formula, symmetry, system, functional, remark, result, experimental value
lithium hexafluorostannate, P-31m, -, AM05, -, mean electronic relative permittivity 2.200; long-wavelength refractive index (mean over directions) 1.483; birefringence (extraordinary less ordinary index) 0.003, -
K3MgCuBiO6, C2, -, MS1, doubtful, mean electron mass 0.69 m_e, -
In2AlGaS4, P1, on the lattice of In2AlGaSe4, PBEsol, -, lowest optical phonon at the zone centre (negative if imaginary) 34.30 cm⁻¹; mean electronic relative permittivity 8.115; long-wavelength refractive index (mean over directions) 2.849, -
magnesium orthogermanate, Imma, at 4 GPa, PBEsol, -, volume 10 Å³/atom, Mg2GeO4 (Fd-3m) at ambient pressure: volume = 10.01 Å³/atom (diffraction)
intermetallic Mg2Sc2Ni, I4/mmm, (001) in-plane biaxial strain of -2%, PBEsol, doubtful, energy relative to the unstrained cell 3.535 meV/atom, -
Li3Te2, P-3m1, -, PET-OMAD-S (machine-learned potential), -, lowest optical phonon at the zone centre (negative if imaginary) 31.44 cm⁻¹, -
Ba2Sn, I4/mmm, -, r2SCAN, doubtful: it relaxed to a cell whose proportions differ from the given one's by over 8%, volume 49 Å³/atom, -
intermetallic Ta5Co, P2/m, -, rev-vdW-DF2, -, net moment 0.1 μB/atom, -
Cs2H2FI3, Fmm2, -, HSE06, -, calculated band gap 4.4 eV, -
MgBeSbH, P3m1, -, TASK, -, density of states within about 0.2 eV of the Fermi level 0.055 states/eV per atom, -
BaSrLaNbO6, Cm, -, MACE-MPA-0 (machine-learned potential), -, volume 16 Å³/atom, -
intermetallic HfNb2Mo5, I4/mmm, -, PBEsol, without LO-TO splitting, top optical phonon 251 cm-1, -
L10 VIr, P4/mmm, +5.4% shear strain between [110] and [001], TASK, -, density of states within about 0.2 eV of the Fermi level 1.010 states/eV per atom; mean Fermi velocity 4.615 10⁵ m/s, -
CdZn2SeTe2, P3m1, -, PBEsol, doubtful, lattice thermal conductivity along the c axis at 300 K 3.362 W/(m K), -
NbRuP, F-43m, -, LDA, -, energy of formation -0.6 eV/atom, -
In2Ga5P3As4, R3m, -, PET-OMat-S (machine-learned potential), -, lowest optical phonon at the zone centre (negative if imaginary) 32.72 cm⁻¹, -
Cs3Au2I (cesium gold iodide), Immm, -, PET-OMat-S (machine-learned potential), -, bulk modulus 7 GPa, -
NaInSeTe, R3m, -, vdW-DF-C09, -, energy of formation -0.6 eV/atom, -
TaNbN2 (tantalum niobium nitride), P31m, -, HSE06, -, calculated band gap 0.0 eV, -
intermetallic TaMo4, I4/m, "under biaxial strain of +3.6% in the (001) plane, other dimensions fixed", HSE06, -, calculated band gap 0.0 eV, -
LiGaC, F-43m, -, r2SCAN, -, density 4.854 g/cm³, -
orthorhombic nickel germanide, Pnma, -, r2SCAN, -, volume 13 Å³/atom, volume = 13.40 Å³/atom (diffraction)
Pd7In, I4/mmm, -, r2SCAN, -, lowest optical phonon at the zone centre (negative if imaginary) 94.38 cm⁻¹, -
Mg2Cd2BeSe5, Imm2, -, HSE06, -, bulk modulus 53 GPa, -
intermetallic V3Al, P4/mmm, (100) in-plane biaxial strain of -1.6%, HSE06, -, lowest optical phonon at the zone centre (negative if imaginary) 167.7 cm⁻¹, -
Rb3LuBr6 (rubidium lutetium bromide), R-3, -, SevenNet-0 (machine-learned potential), -, volume 41 Å³/atom, -
ZnInPTe, R3m, -, HISS, -, highest zone-centre vibration of the computed cell 352.5 cm⁻¹, -
Sn2Si3Ge3, Cm, -, optB88-vdW, doubtful: it includes the strain energy of another functional's geometry, energy of formation 0.1 eV/atom, -
HfZrCo4, F-43m, -, LDA, doubtful: it includes the strain energy of another functional's geometry, energy of formation -0.4 eV/atom, -
Fe3Co4Ge (iron cobalt germanide), P4/mmm, -, r²SCAN+rVV10, -, net moment 2.0 μB/atom, -
GaAl3PAs3, Amm2, (001) in-plane biaxial strain of +1.5%, PBEsol, -, lowest optical phonon at the zone centre (negative if imaginary) 69.16 cm⁻¹; mean lattice thermal conductivity at 300 K 34.70 W/(m K); mean lattice thermal conductivity at 300 K with a single isotope of each element 35.16 W/(m K), -
rhombohedral BiAlO3, -, -, r2SCAN, -, static permittivity 47, "static permittivity = 94.2 (rhombohedral, ceramic, 298 K)"